Calculated properties

formula & space group & system & method & remark & result & expt. \\
\hline
4H-Cu(0001) slab & - & 10.3 Å slab & PW91 & - & density of states within about 0.2 eV of the Fermi energy 0.323 states/eV per atom & - \\
SnMg$_{2}$SiN$_{4}$ & I$\bar{4}$ & V$_{Sn}^{0}$, supercell size: 32 atoms & PBEsol & - & calculated widest gap in the density of states around E$_{F}$ 0.912 eV; calculated energy separation between the highest filled and lowest empty states 0.209 eV & - \\
Ti$_{2}$ZrN$_{3}$ & I4/mmm & H$_{i}^{0}$, 30-atom supercell, referenced to the pure elements & PBEsol & - & formation energy E$_{f}$ 1.74 eV & - \\
CuAl2-type CrSb$_{2}$(101) slab & - & 8.6 Å slab & PBE & - & E$_{surf}$ 0.60 J m-2 & - \\
AlInHgTe$_{4}$ & I$\bar{4}$ & Te$_{In}^{0}$, supercell size: 35 atoms & PBEsol & - & mean outward NN displacement Δr around the defect 0.204 Å; largest atomic shift in the host crystal 0.300 Å & - \\
rutile SnO$_{2}$(100) slab & P4$_{2}$/mnm & 11.9 Å slab & PBEsol+D3(BJ) & doubtful: it includes the strain energy of another functional's geometry & E$_{surf}$ 1.64 J m-2 & - \\
Ge$_{3}$Si & P6$_{3}$mc & Al$_{Ge}$ (next to 1 Ge and 3 Si), -1.6% equibiaxial strain parallel to (0001), Al doping level 16.7% & PBEsol & doubtful & M$_{tot}$ per cell 0.241 μ_B; largest atomic spin magnetic moment 0.045 μ_B & - \\
rock-salt NaBr(001) slab & - & 11.9 Å slab & HSE06@PBE & - & CBM depth below vacuum 1.82 eV & NaBr (Fm-3m): electron affinity 0.4 eV (experimental parameter quoted from the review by Poole et al.) \\
chalcopyrite CdGeAs$_{2}$(110) slab & - & 12.6 Å slab & PBEsol & - & calculated E$_{gap}$ 0.58 eV & bulk CdGeAs2 (chalcopyrite, I-42d): band gap 0.53 eV (298 K) \\
LiNa$_{5}$Cl$_{4}$Br$_{2}$ & C2 & - & PBEsol & - & average nearest-neighbor distance around Li (CN = 6) 2.720 Å; average nearest-neighbor distance around Na (CN = 6) 2.843 Å & - \\
γ''-FeN & - & - & LDA & - & density of states within about 0.2 eV of the Fermi energy 0.634 states/eV per atom; average Fermi velocity 3.770 10⁵ m/s & - \\
CrSiTe$_{3}$ & R$\bar{3}$ & 2D sheet, 2L & WC & - & CBM depth below vacuum 4.55 eV & - \\
SnCdO$_{3}$ & - & (0001) slab, thickness t ≈ 15 Å (ordered-cell indices) & LDA & - & CBM depth below vacuum 5.11 eV & - \\
Bi2BrI2Cl3 & - & sheet & PBEsol & - & mean nearest-neighbor separation 2.814 Å; height difference Δz between the highest and lowest atoms 3.594 Å; cell length a 7.268 Å; lattice parameter b 12.48 Å; average nearest-neighbor distance around I (CN = 2) 3.057 Å; average nearest-neighbor distance around Cl (CN = 2) 2.734 Å & - \\
SnTiSe$_{4}$ & P$\bar{3}$m1 & vanadium incorporated on the Ti sublattice, +1% (0001) epitaxial strain, dopant fraction 1/4 & PBE+D3(BJ) & - & cell length a 3.717 Å; cell length c 11.67 Å; ⟨d$_{NN}$⟩ (dopant site, 6-fold coordination) 2.567 Å; ΔV/V (per-atom volumes) -0.793 % & - \\
Ge$_{7}$Sn & Pmn2$_{1}$ & Ge$_{Sn}^{0}$, supercell size: 32 atoms & PBEsol & - & calculated energy separation between the highest filled and lowest empty states 0.000 eV & - \\